Benchmark for Na2S5 (Pnma)

### Formation energy
| source | value | notes |
|---|---|---|
| expt. | -410 kJ/mol, or -0.61 eV/atom | formation enthalpy, powder, 298.15 K, experimental value quoted from the National Bureau of Standards tables |
| HSE06 | -0.51 eV/atom | calculated |
| r²SCAN+rVV10 | -0.616 eV/atom | calculated |
| r²SCAN | -0.61 eV/atom | calculated |

### Volume
| source | value | notes |
|---|---|---|
| expt. | 23.19 Å³/atom | diffraction |
| r²SCAN+rVV10 | 22.44 Å³/atom | calculated |
| HSE06 | 25.29 Å³/atom | calculated |
| r²SCAN | 23.21 Å³/atom | calculated |

### Density
| source | value | notes |
|---|---|---|
| expt. | 2.08 g/cm³ | - |
| r²SCAN | 2.11 g/cm³ | calculated |
| r²SCAN+rVV10 | 2.18 g/cm³ | calculated |
| HSE06 | 1.94 g/cm³ | calculated |